[PBE] AlBNP (space group P3m1), (0001) plane strained biaxially by +2%, remaining dimensions unchanged (remark: without LO-TO splitting): maximum zone-center phonon frequency (no LO-TO splitting) = 808 cm^-1
[PET-MAD-S 1.6 (machine-learned potential)] BiIn2SbTe4 (space group C2/m) (remark: without LO-TO splitting): maximum zone-center phonon frequency (no LO-TO splitting) = 122 cm^-1
[SevenNet-l3i5 (machine-learned potential)] Sb2STe2, sheet, +0.75% biaxial strain in its plane (remark: without LO-TO splitting): maximum zone-center phonon frequency (no LO-TO splitting) = 237 cm^-1
[WC] stage-1 C6Li (remark: without LO-TO splitting): maximum zone-center phonon frequency (no LO-TO splitting) = 1444 cm^-1 [experiment: highest zone-centre phonon 1595 cm⁻¹ (Raman)]
[PET-OMAD-S (machine-learned potential)] δ-titanium(III) nitride, uniaxially strained by +0.5% along [111] (remark: without LO-TO splitting): maximum zone-center phonon frequency (no LO-TO splitting) = 533 cm^-1
[vdW-DF-C09] B2NSb (space group P-6m2) (remark: without LO-TO splitting): maximum zone-center phonon frequency (no LO-TO splitting) = 1043 cm^-1
[PBEsol] Ca3NP (space group Pm-3m) (remark: without LO-TO splitting): maximum zone-center phonon frequency (no LO-TO splitting) = 386 cm^-1
[PBEsol] rhombohedral Al4C3 (space group R-3m), +3% biaxial strain in the (0001) plane (remark: without LO-TO splitting): maximum zone-center phonon frequency (no LO-TO splitting) = 863 cm^-1 [experiment: Al4C3 (R-3m): highest zone-centre phonon 864 cm⁻¹ (the highest of six Raman-active modes, at room temperature, by Raman spectroscopy, on a powder)]
[PBEsol] KLaO6Ti2 (space group P4/mmm) (remark: without LO-TO splitting): maximum zone-center phonon frequency (no LO-TO splitting) = 737 cm^-1
[MACE-MPA-0 (machine-learned potential)] Al2LuO6Y (space group I-42m) (remark: without LO-TO splitting): maximum zone-center phonon frequency (no LO-TO splitting) = 788 cm^-1
[LDA] chalcopyrite zinc germanium diarsenide, uniaxially strained by +1% along [001] (remark: without LO-TO splitting): maximum zone-center phonon frequency (no LO-TO splitting) = 277 cm^-1 [experiment: unstrained ZnGeAs2 (I-42d): highest zone-centre phonon 276 cm⁻¹ (room-temperature micro-Raman)]
[rev-vdW-DF2] PbBr2 (space group Cmce) (remark: doubtful: a label or description may not fit the structure that was computed; without LO-TO splitting): maximum zone-center phonon frequency (no LO-TO splitting) = 144 cm^-1